When Pt2V (Immm) is measured, the volume is 14.39 Å³/atom (diffraction). MoPt2-type Pt2V in Immm was studied in DFT-r2SCAN, where its atomic volume equals 14.6 Å³/atom.
When Na2O7Ti3 (P21/m) is measured, the volume is 12.16 Å³/atom (diffraction). Within r²SCANh, Na2O7Ti3 in P2_1/m is found to have an atomic volume of 12.0 Å³/atom.
Within DFT-PBE, P2S6Zn2 in C2/m is found to have an atomic volume of 23.5 Å³/atom.
Measurements on InP (F-43m) find a volume of 25.41 Å³/atom (diffraction). Within HSE06+D3, zinc-blende InP in F-43m is found to have an atomic volume of 24.8 Å³/atom.
Experiment gives Cl4Zr (P2/c) a volume of 27.82 Å³/atom (diffraction). Within PET-OMATPES (a learned potential that was trained on r²SCAN), at its own relaxed structure and not DFT's, Cl4Zr in P2/c is found to have an atomic volume of 29.6 Å³/atom.
Measurements on SnCl2 (Pnma) find a volume of 26.49 Å³/atom (diffraction). cotunnite-type SnCl2 in Pnma was studied in DFT-HSE06, where its atomic volume equals 30.2 Å³/atom.
Measurements on EuMg2Sb2 (P-3m1) find a volume of 29.49 Å³/atom (diffraction). Within revPBE+D3, EuMg2Sb2 in P-3m1 is found to have an atomic volume of 27.7 Å³/atom.
Within vdW-DF2, Ge3NiY in Cmmm is found to have an atomic volume of 20.2 Å³/atom.
Experimentally, Nb3Pb (Pm-3n) has a volume of 18.96 Å³/atom (diffraction). A15 Nb3Pb in Pm-3n was studied in r²SCAN0, where its atomic volume equals 18.9 Å³/atom.
In the lab, CuBr (F-43m) shows a volume of 23.03 Å³/atom (diffraction). Within DFT-PBEsol, γ-CuBr in F-43m is found to have an atomic volume of 21.8 Å³/atom.
Experiment gives Au2Ti (I4/mmm) a volume of 16.74 Å³/atom (diffraction). Within DFT (LDA), Au2Ti in I4/mmm is found to have an atomic volume of 16.0 Å³/atom.
In experiments on YRh2 (Fd-3m), the volume is 17.56 Å³/atom (diffraction). YRh2 in Fd-3m was studied in rVV10, where its atomic volume equals 18.3 Å³/atom.